Formula & Space group & System & Functional & Remark & Result & experiment \\
\hline
tantalum (Ta) & Im-3m & +1% biaxial strain in the (001) plane & DFT-r2SCAN & - & cell volume per atom 18.2 Å³ per atom & unstrained Ta (Im-3m): volume = 18.06 Å³/atom (diffraction) \\
LiH & Fm-3m & - & GW (G₀W₀@LDA) & - & theoretical E_g 4.62 eV & - \\
NaZnP & F-43m & - & HSE06@PBE & - & theoretical smallest direct gap 1.435 eV & - \\
NiAs-type nickel antimonide & - & -1.5% uniaxial strain along [0001] & DFT-PBEsol & - & mean transverse normal strain 0.470 % & - \\
InGaN2 & R3m & - & PBEsol on HSE06 bands with spin–orbit coupling & - & orientation-averaged electron mobility at 300 K 2605 cm²/(V s); basal-plane electron mobility at 300 K 2502 cm²/(V s); electron mobility μ_e in the c direction at 300 K 2810 cm²/(V s); 300 K hole mobility μ_p, avg. over crystal directions 84.33 cm²/(V s); in-plane (ab) hole mobility at 300 K 109.5 cm²/(V s); mobility of holes in the c direction at 300 K 34.02 cm²/(V s) & - \\
zinc-blende boron phosphide & F-43m & at 6 GPa & PBE+D4 & - & m_e* 0.30 m_e & BP (zincblende, F-43m) at ambient pressure: electron mass = 0.67 m_e (300 K) \\
alpha2-trititanium aluminide & - & on the lattice of Ti3Sn & DFT-r2SCAN & - & theoretical E_g 0.00 eV & unstrained Ti3Al (P63/mmc): band gap = 0 eV (metallic, no gap) \\
AlB2N2P & P3m1 & - & DFT-r2SCAN & - & m_e* 0.40 m_e & - \\
silver antimony telluride (AgSbTe2) & R-3m & - & PET-OMAD-S (machine-learned potential) & - & cell volume per atom 27.0 Å³ per atom & AgSbTe2 (P4/mmm): volume = 27.91 Å³/atom (293 K, diffraction) \\
ScAlN2 & P-4m2 & +1% biaxial strain in the (001) plane & PBEsol on HSE06 bands with spin–orbit coupling & doubtful & orientation-averaged electron mobility at 300 K 288.3 cm²/(V s); electron mobility (strain-plane average, 300 K) 306.3 cm²/(V s) & - \\
fluorite calcium fluoride & - & -2% biaxial strain in the (001) plane & r²SCAN+rVV10 & - & theoretical smallest direct gap 8.212 eV & unstrained CaF2 (Fm-3m): smallest direct gap = 12.1 eV (far-UV reflectance) \\
Mo2AsSb & P-6m2 & - & PBEsol+SOC & - & DOS within ~0.2 eV of E_F 0.561 states/eV per atom; Fermi-surface average of v_F 4.713 10⁵ m/s & - \\
nitratine (sodium nitrate) & R-3c & at 7.5 GPa & DFT-PBEsol & doubtful & hole conductivity effective mass (directional harmonic mean) 6.293 m_e & - \\
NbSiC2 & P63mc & - & DFT-PBEsol & - & DOS within ~0.2 eV of E_F 0.430 states/eV per atom; shear modulus (VRH average) 81.42 GPa; Young's modulus (Voigt–Reuss–Hill average) 215.1 GPa; single-crystal elastic constant C11 360.6 GPa; single-crystal elastic constant C12 117.3 GPa; single-crystal elastic constant C13 113.8 GPa & - \\
InAl2P2As & I-4m2 & -1.5% biaxial strain in the (001) plane & GFN1-xTB (tight binding) & - & strain energy per atom 2.449 meV per atom; average of the two in-plane principal stresses (tension taken as positive) -1.173 GPa & - \\
B2 CoAl & Pm-3m & - & DFT-PBE & doubtful & Fermi-surface average of v_F 2.795 10⁵ m/s & - \\
AlBN2 & P-4m2 & - & PBEsol on HSE06 bands with spin–orbit coupling & - & in-plane (ab) hole mobility at 300 K 105.0 cm²/(V s); mobility of holes in the c direction at 300 K 64.61 cm²/(V s); average hole mobility in the strained plane at 300 K 84.80 cm²/(V s); hole mobility μ_h normal to the plane of strain at 300 K 105.0 cm²/(V s) & - \\
fcc lithium & - & - & DFT-r2SCAN & - & cell volume per atom 21.0 Å³ per atom & volume = 21.35 Å³/atom (diffraction) \\
Hf2VN3 & I4/mmm & - & DFT-PBE & - & theoretical E_g 0.00 eV & - \\
TaPt2Ga & Fm-3m & - & DFT (LDA) & without LO-TO splitting & highest phonon wavenumber at q = 0 (without LO–TO splitting) 149 cm^-1 & - \\
TiTaRu2 & P4/mmm & - & DFT-PBEsol & - & formation enthalpy -0.53 eV/atom & - \\
half-Heusler MgPdSb & - & - & DFT-PBEsol & - & DOS within ~0.2 eV of E_F 0.408 states/eV per atom; Fermi-surface average of v_F 8.222 10⁵ m/s; shear modulus (VRH average) 32.93 GPa; Young's modulus (Voigt–Reuss–Hill average) 88.20 GPa; single-crystal elastic constant C11 129.8 GPa; single-crystal elastic constant C12 72.17 GPa & - \\
NbMo5Pt2 & P-4m2 & - & PET-OMat-S (machine-learned potential) & - & single-crystal elastic constant C44 52.14 GPa; Poisson's ratio (Hill) 0.357; longitudinal acoustic velocity (polycrystalline average) 5.211 km s⁻¹; polycrystalline transverse sound velocity 2.454 km s⁻¹; Debye temperature derived from elastic moduli 326.4 K & - \\
YScIn2N4 & P4mm & - & DFT-PBEsol & - & m_e* 0.28 m_e & - \\
AlBP2 & P-4m2 & -1.5% biaxial strain in the (110) plane & PET-OMat-S (machine-learned potential) & - & wavenumber of the lowest-lying optical phonon at the Brillouin zone centre (negative if imaginary) 194.9 cm^-1 & - \\
rhombohedral KNbO3 & R3m & - & HSE06@PBE & - & theoretical smallest direct gap 4.828 eV & - \\
AlB2-type yttrium diboride & P6/mmm & - & WC & - & DOS within ~0.2 eV of E_F 0.330 states/eV per atom; Fermi-surface average of v_F 6.007 10⁵ m/s & - \\
perovskite KMgF3 & Pm-3m & - & DFT-PBE & - & theoretical E_g 6.96 eV & - \\
HfTaNbC3 & I4mm & - & DFT-PBEsol & - & DOS within ~0.2 eV of E_F 0.310 states/eV per atom; shear modulus (VRH average) 216.7 GPa; Young's modulus (Voigt–Reuss–Hill average) 526.1 GPa; single-crystal elastic constant C11 576.0 GPa; single-crystal elastic constant C12 225.8 GPa; single-crystal elastic constant C13 116.4 GPa & - \\
lonsdaleite silicon & - & +2.4% uniaxial strain along [11-20] & DFT-PBE & - & cell volume per atom 20.8 Å³ per atom & unstrained Si (Fd-3m): volume = 20.02 Å³/atom (298 K, diffraction) \\
hexagonal PtSn & - & - & optB88-vdW & without LO-TO splitting & highest phonon wavenumber at q = 0 (without LO–TO splitting) 169 cm^-1 & - \\
marcasite iron disulfide & - & -1.5% uniaxial strain along [001] & DFT-PBEsol & - & cell volume per atom 12.9 Å³ per atom & unstrained FeS2 (Pnnm): volume = 13.61 Å³/atom (diffraction) \\